formula & symmetry & system & theory & remark & calculated energy gap [eV] & measured \\
\hline
Ti2AlRh & P4/mmm & - & optB86b-vdW+SOC & - & 0.0 & - \\
HfZrCo2Cd & C2 & - & HSE06 hybrid DFT & - & 0.0 & - \\
inverse Heusler Fe2CoSi & F-43m & ε_biax = +1.5% in the (001) plane & PBEsol+DMFT & - & 0.0 & - \\
C & Fd-3m & - & HSE06 hybrid DFT & - & 5.4 & band gap 5.3 eV (diamond, 0 K) \\
CrNi2 & Cmcm & on the lattice of WNi2 & DFT (PBEsol) & - & 0.0 & - \\
ZrSn2Se6 & R-3 & - & HSE06+D3(BJ) & doubtful & 0.6 & - \\
Te2AsPSe & C2/m & - & B1WC & - & 0.8 & - \\
LiCdPTe4 & I-4 & - & optB88-vdW & - & 0.4 & - \\
Mg3Hg3S4Se2 & P3m1 & constrained to the Cd3Hg3S4Se2 lattice & B3PW91 & - & 1.1 & - \\
Cu2AlGaO4 & P-3m1 & superlattice period 1 + 1 & HSE06 hybrid DFT & - & 2.9 & CuAl0.5Ga0.5O2 (alloy, R-3m): band gap 2.84 eV (optical absorption) \\
chalcopyrite MgSiN2 & I-42d & - & HISS & - & 5.5 & MgSiN2 (Pna21): band gap 5.6 eV (X-ray emission and absorption) \\
CdSc2O & R3m & constrained to the MgSc2O lattice & HSE03 & - & 0.0 & - \\
Al2P & P-3m1 & - & optB86b-vdW & - & 0.0 & - \\
Rb2GeSeTe & P21/m & - & HSE06 hybrid DFT & - & 1.2 & - \\
SnS2 & R-3m & +1.6% biaxial strain in the (0001) plane, other dimensions held & mTASK & - & 2.3 & unstrained SnS2 (P-3m1): band gap 2.2 eV (298 K, direct) \\
ZrVS4 & P2/m & - & PBEsol+DMFT & - & 0.0 & - \\
ZrTaIr2 & Pm & - & optB88-vdW & - & 0.0 & - \\
TaNiCu4 & F-43m & - & HISS & - & 0.0 & - \\
B1 zirconium(III) nitride & - & - & r²SCAN+SOC & - & 0.0 & band gap 0 eV (a metal, no gap) \\
CaPt2B2C & I4/mmm & - & r²SCAN+rVV10 & - & 0.0 & - \\
B5N2P2As & Cm & - & HSE06 hybrid DFT & - & 0.9 & - \\
ZnCdO2 & P-4m2 & - & PBE0-1/3 & - & 2.9 & - \\
WMoN2 & Amm2 & - & HISS & - & 0.0 & - \\
Mg3BN3 & P63/mmc & at 12 GPa & SOGGA & - & 1.3 & - \\